{"formula": "BePbSeS", "sg": "Pmm2", "case": "on the lattice of BeCdSeS", "xc": "BLYP", "theoretical VBM–CBM gap [eV]": 0.00}
{"formula": "WHfSe2Te2", "sg": "P-6m2", "case": "+2% uniaxial strain along [11-20]", "xc": "GGA-PBEsol", "theoretical VBM–CBM gap [eV]": 0.00}
{"formula": "orthorhombic RuB2", "case": "under biaxial strain of +2.4% in the (001) plane, other dimensions fixed", "lab value": "unstrained RuB2 (orthorhombic layered, puckered boron honeycomb, Pmmn): band gap = 0 eV (metallic, no gap)", "xc": "r2SCAN+rVV10", "theoretical VBM–CBM gap [eV]": 0.00}
{"formula": "CsRbSr2I6 (cesium rubidium strontium iodide)", "sg": "P4/mmm", "xc": "HSE06@PBE", "theoretical VBM–CBM gap [eV]": 4.40}
{"formula": "WMoTe4", "case": "sheet, +1.6% biaxial strain in its plane", "xc": "DFT-LDA", "theoretical VBM–CBM gap [eV]": 1.08}
{"formula": "W2MoN3 (tungsten molybdenum nitride)", "sg": "P-6m2", "xc": "GGA-PBEsol", "theoretical VBM–CBM gap [eV]": 0.00}
{"formula": "Bi3TeSe2", "sg": "P-3m1", "case": "-1.5% biaxial strain in the (0001) plane", "xc": "PBE+D3(BJ)", "theoretical VBM–CBM gap [eV]": 0.00}
{"formula": "BaSrZr2O6 (barium strontium zirconium oxide)", "sg": "Amm2", "case": "(100)-plane biaxial strain: +1.5%", "xc": "HSE06@PBE", "theoretical VBM–CBM gap [eV]": 5.18}
{"formula": "rock-salt ZrN", "sg": "Fm-3m", "lab value": "band gap = 0 eV (NaCl type, a metal, no gap)", "xc": "BLYP", "theoretical VBM–CBM gap [eV]": 0.00}
{"formula": "SnSi3O8", "sg": "C2", "case": "-1.2% biaxial strain in the (001) plane", "xc": "HSE06@PBE", "theoretical VBM–CBM gap [eV]": 5.40}
{"formula": "W4Mo3N7 (tungsten molybdenum nitride)", "sg": "P-6m2", "case": "P-6m2 ordering, 14% unlike pairs", "xc": "revPBE", "theoretical VBM–CBM gap [eV]": 0.00}
{"formula": "ordered InSe0.5S0.5", "sg": "P-6m2", "case": "under biaxial strain of +1.5% in the (0001) plane, other dimensions fixed", "xc": "PBE0@PBE", "theoretical VBM–CBM gap [eV]": 1.61}
{"formula": "Ga2Al2SbAs3", "sg": "Cm", "case": "(010)-plane biaxial strain: +1.5%", "xc": "HSE06@PBE", "theoretical VBM–CBM gap [eV]": 0.91}
{"formula": "zinc-blende InP", "case": "-1% strain applied along the [111] axis", "lab value": "unstrained InP (cubic (-43m), F-43m): band gap = 1.35 eV", "xc": "HSE", "theoretical VBM–CBM gap [eV]": 1.26}
{"formula": "MgSnN2 (magnesium tin nitride)", "sg": "P3m1", "case": "pressurized to 16 GPa", "lab value": "MgSnN2 (alloy, Fm-3m) at ambient pressure: band gap = 2.3 eV", "xc": "HSE", "theoretical VBM–CBM gap [eV]": 1.23}
{"formula": "WPBr", "sg": "P-6m2", "xc": "r2SCAN+rVV10", "theoretical VBM–CBM gap [eV]": 0.00}
{"formula": "Na2BiSbO6", "sg": "R3", "xc": "PBE0@PBE", "theoretical VBM–CBM gap [eV]": 3.91}
{"formula": "zinc-blende GeC", "sg": "F-43m", "case": "+2.4% strain applied along the [111] axis", "xc": "HSE06+D3(BJ)-ATM", "theoretical VBM–CBM gap [eV]": 2.31}
{"formula": "Sr2PbTiO6 (strontium lead titanium oxide)", "sg": "P4/mmm", "xc": "HSE", "theoretical VBM–CBM gap [eV]": 1.37}
{"formula": "CuMgSe2 (copper magnesium selenide)", "sg": "R3m", "case": "-1% strain applied along the [0001] axis", "xc": "r²SCAN", "theoretical VBM–CBM gap [eV]": 0.00}
{"formula": "zinc-blende Si0.5Ge0.5", "case": "+1% strain applied along the [111] axis", "lab value": "Si0.5Ge0.5 (alloy, amorphous): optical gap = 1.43 eV (film, hydrogenated a-Si,Ge:H, about 50 at.% Ge, magnetron sputtered, Tauc plot)", "xc": "GW (G₀W₀@PBE)", "theoretical VBM–CBM gap [eV]": 0.99}
{"formula": "cubic perovskite RbMgF3", "sg": "Pm-3m", "xc": "GW (G₀W₀@PBE)", "theoretical VBM–CBM gap [eV]": 11.23}
{"formula": "ZnHgSSe", "sg": "P3m1", "xc": "GGA-PBEsol", "theoretical VBM–CBM gap [eV]": 0.18}
{"formula": "ordered Sc0.5In0.5N", "sg": "P4/nmm", "xc": "HSE", "theoretical VBM–CBM gap [eV]": 1.58}
{"formula": "half-Heusler TiCoAs", "sg": "F-43m", "case": "pressurized to 2.5 GPa", "xc": "HSE", "theoretical VBM–CBM gap [eV]": 1.84}
{"formula": "Mo3SnS8 (molybdenum tin sulfide)", "sg": "Pmm2", "xc": "GFN1-xTB (tight binding)", "remark": "doubtful: it relaxed to a cell whose proportions differ from the given one's by over 8%", "theoretical VBM–CBM gap [eV]": 0.00}
{"formula": "6H-SiC", "case": "initial structure: P63mc, variant 1", "lab value": "band gap = 3.0 eV (6H, 298 K)", "xc": "GGA-PBEsol", "theoretical VBM–CBM gap [eV]": 1.91}
{"formula": "ordered W0.5Mo0.5O3", "sg": "P4mm", "case": "under biaxial strain of +2% in the (001) plane, other dimensions fixed", "xc": "GGA-PBEsol", "remark": "doubtful: the gap is so narrow that the bands may be crossed or inverted", "theoretical VBM–CBM gap [eV]": 0.12}
{"formula": "As2S3", "sg": "C2/m", "lab value": "As2S3 (monoclinic, P21/c): band gap = 2.5 eV", "xc": "PBE+D3(BJ)", "theoretical VBM–CBM gap [eV]": 0.81}
{"formula": "ordered Cd0.5Hg0.5S", "sg": "P3m1", "case": "-1% strain applied along the [11-20] axis", "xc": "r²SCAN", "theoretical VBM–CBM gap [eV]": 0.48}
{"formula": "BaSrTi2O6 (barium strontium titanium oxide)", "sg": "Fm-3m", "lab value": "Ba0.5Sr0.5TiO3 (alloy, Pm-3m): optical gap = 3.2 eV (film, spin-coated at 8000 rpm on Si(100), annealed 850 C, reflectance Tauc plot)", "xc": "GGA-PBE", "theoretical VBM–CBM gap [eV]": 1.80}
{"formula": "orthorhombic perovskite BaTiO3", "case": "(001)-plane biaxial strain: +3%", "lab value": "unstrained BaTiO3 (P4mm): band gap = 3.2 eV", "xc": "GW (G₀W₀@PBE)", "theoretical VBM–CBM gap [eV]": 3.55}